DFT results

According to GAM, PbSn4Se5 (space group C2/m) has an atomic volume of 30.9 A^3/atom. According to DFT-r2SCAN, PdAgZnAl (space group F-43m) has an atomic volume of 14.8 A^3/atom. At the BEEF-vdW level, WReS2Te2 (space group Cm) (at 4 GPa) shows an atomic volume of 20.8 A^3/atom. According to SevenNet-0 (machine-learned potential), cubic lanthanum aluminate ((001) biaxial strain, ε = +2%) has an atomic volume of 11.3 A^3/atom. Measurements on unstrained LaAlO3 (Pm-3m) find a volume of 11.11 Å³/atom (diffraction). According to DFT-PBEsol, FeCu2Ga (space group Fm-3m) (pressurized to 6 GPa) has an atomic volume of 11.7 A^3/atom. According to DFT-PBEsol, SnGe5Pb2 (space group Pmm2) (-1.5% uniaxial strain along [001]) has an atomic volume of 28.3 A^3/atom. According to r2SCAN+D3(BJ), PdSe2 (space group P63/mmc) has an atomic volume of 20.8 A^3/atom. In experiments on PdSe2 (Pbca), the volume is 21.20 Å³/atom (diffraction). At the MACE-MPA-0 (machine-learned potential) level, Au5Si3 (space group P4/mmm) shows an atomic volume of 17.5 A^3/atom. According to DFT-PBEsol, Ta3Mo5 (space group Imm2) ((100) biaxial strain, ε = -1%) has an atomic volume of 15.9 A^3/atom. At the DFT-PBEsol level, rocksalt indium phosphide (space group Fm-3m) ((001) biaxial strain, ε = -1.5%) shows an atomic volume of 19.9 A^3/atom. When unstrained InP (F-43m) is measured, the volume is 25.27 Å³/atom (diffraction). According to PET-OMat-S (machine-learned potential), AuCoS2 (space group P2/c) has an atomic volume of 16.9 A^3/atom. At the r2SCAN-L level, Fe4PdPtB4 (space group P4/m) (no spin) shows an atomic volume of 9.4 A^3/atom. According to PET-OMAD-S (machine-learned potential), NiRu7 (space group P-6m2) (-1.5% biaxial strain in the (10-10) plane) has an atomic volume of 12.8 A^3/atom. According to DFT (LDA), Ti5Mo4Ir (space group P4/mmm) has an atomic volume of 14.8 A^3/atom. At the DFT-r2SCAN level, Hf5C4S (space group R-3m) shows an atomic volume of 13.5 A^3/atom. At the DFT-PBEsol level, PrNiSi (space group P4/nmm) shows an atomic volume of 17.9 A^3/atom. According to r2SCAN+D4, BaLa5Se8 (space group I-4) has an atomic volume of 27.5 A^3/atom. At the DFT-PBEsol level, NiAs-type chromium monotelluride shows an atomic volume of 20.9 A^3/atom. As measured, it has a volume of 21.31 Å³/atom (diffraction). At the MACE-MPA-0 (machine-learned potential) level, Sc4SbTe3 (space group Pmmm) shows an atomic volume of 25.7 A^3/atom. According to DFT-PBEsol, CrMoRu6 (space group P-6m2) (+1% uniaxial deformation along [11-20]) has an atomic volume of 13.4 A^3/atom. At the DFT-HSE06 level, HfPtIn5 (space group P4/mmm) shows an atomic volume of 22.2 A^3/atom. At the DFT-PBEsol level, TaNb2MoCo8 (space group P3m1) (pressurized to 10 GPa) shows an atomic volume of 11.7 A^3/atom. At the DFT-PBEsol level, MgAu2SiSe4 (space group I-42m) shows an atomic volume of 24.5 A^3/atom. According to vdW-DF-cx, chalcopyrite CuBSe2 ((001) biaxial strain, ε = -4.5%) has an atomic volume of 16.0 A^3/atom.